Within r2SCAN meta-GGA, a free-standing 2D crystal of Hf₂S₆Zr is found to have a mean in-plane stiffness (2D Young's modulus) of 82.63 N/m.
Ge₅Si₃ (#215) was studied in DFT (PBE), where its ω_max(Γ) of the simulation cell equals 392.9 cm-1.
Within DFT-LDA, a zirconium-for-hafnium substitution (site 1 of 3) in C₂Hf₅N₄Nb (#164) (20% Zr) is found to have a D(E) averaged from about 0.4 eV below to about 0.4 eV above EF of 0.294 states/eV per atom.
Within HSE06 hybrid DFT, Al₂As₂GaInSb₂ (#6) (remark: doubtful: it includes the strain energy of another functional's geometry) is found to have a ΔH_mix relative to InGa₃As₂Sb₂ (Pm) and InAl₃As₂Sb₂ (Pm) of 1.653 meV atom⁻¹.
Within DFT-LDA, an IrZr₂(101) slab (#140) (10.6 Å film) is found to have a D(E) averaged from about 0.2 eV below to about 0.2 eV above EF of 1.143 states/eV per atom.
Within DFT (PBEsol), a (11-20) slab of tantalum hemicarbide (Ta₂C) (#166) (6.2 Å film) is found to have a ⟨dNN⟩ of 2.103 angstrom, a film thickness (nucleus to nucleus) of 4.535 angstrom and a minimum nearest-neighbour distance of 2.074 angstrom.
Within DFT (PBEsol), neutral interstitial indium in GaIn₄P₅ (#8) (30-atom cell, from the pure elements) is found to have a formation energy of 2.67 eV.
Within DFT (PBE), a CrHTi(110) slab (#38) (6.2 Å film) (remark: doubtful) is found to have a theoretical Eg of 0.00 eV.
Within PBE+D3(BJ), Cd₂Te₃Zn (#156) is found to have a theoretical Eg of 0.78 eV.
The neutral platinum vacancy in PdPtSi (#216) (24-atom cell) was studied in DFT (PBE), where its average outward relaxation of the first-neighbor shell around the defect equals 0.024 angstrom and its maximum host-atom displacement equals 0.058 angstrom.
AuAlC2N4 (C2/m) was studied in DFT (PBE), where its ε(0) equals 8.4.
In2SeS (Cm) was studied in HSE06@PBE, where its theoretical smallest direct gap equals 1.161 eV.
a HfN₃Zr₂(110) slab (#139) (4.5 Å film) was studied in DFT (PBE) (remark: doubtful: it includes the strain energy of another functional's geometry), where its surface energy γ equals 1.49 J m⁻².
Within PET-OMat-S (machine-learned potential), GeSi₆Sn₅ (#8) is found to have a bulk modulus B of 55 GPa.
A free-standing 2D crystal of Ga₃In₂NaO₆ was studied in PET-OMat-S (machine-learned potential) (remark: doubtful: the cell and its end members may not have kept one structure), where its mixing energy relative to isostructural InGaO₂ and NaGaO₂ sheets equals -62.80 meV atom⁻¹.
Within DFT (PBEsol), neutral indium on the gallium site in AlGaIn₂N₄ (#6) (32-atom cell) is found to have an average outward relaxation of the first-neighbor shell around the defect of 0.164 angstrom and a maximum host-atom displacement of 0.172 angstrom.
Fe₂MnNi (#47) was studied in PET-OMat-S (machine-learned potential), where its atomic volume equals 11.3 Å3/atom.
The neutral indium vacancy in cubic indium nitride (32-atom cell) was studied in r2SCAN meta-GGA, where its net spin magnetisation per cell equals 3.075 μB and its maximum local spin moment equals 0.492 μB.
B₂Mo₃ (#127) was studied in DFT (PBE), where its D(E) averaged from about 0.4 eV below to about 0.4 eV above EF equals 0.536 states/eV per atom.
Within r2SCAN+SOC, the neutral silicon vacancy (next to 1 Mo, 5 Si, 3 V and 1 W) in MoSi₆VW (#42) (27-atom cell) (remark: doubtful: the average over energy may be far from the value at the Fermi level itself, and can even change the other way) is found to have a D(E) averaged from about 0.4 eV below to about 0.4 eV above EF of 0.430 states/eV per atom.
Within DFT (PBEsol), a (111) slab of dibarium silicide (Ba₂Si) (#225) (4.6 Å film) is found to have a theoretical Eg of 0.19 eV.
A silver-for-cadmium substitution in wurtzite cadmium sulfide (#186) (1 in 18) was studied in DFT (PBE), where its substitution energy equals 2.08 eV.
Within r2SCAN meta-GGA, a (110)-cut slab of AgCdLi₂ (about 9 Å thick, with Hg for the outermost Ag) is found to have a D(E) averaged from about 0.2 eV below to about 0.2 eV above EF of 0.396 states/eV per atom.
Within DFT (PBE), YGa2 (P6/mmm) is found to have a cell parameter a of 4.216 angstrom, a unit-cell parameter c of 4.118 angstrom, a calculated density of 5.983 g cm⁻³, a ⟨dNN⟩ of 2.685 angstrom and a minimum nearest-neighbour distance of 2.434 angstrom. Experiment gives YGa2 (P6/mmm) a = 4.197, c = 4.094 Å (polycrystal, powder X-ray diffraction).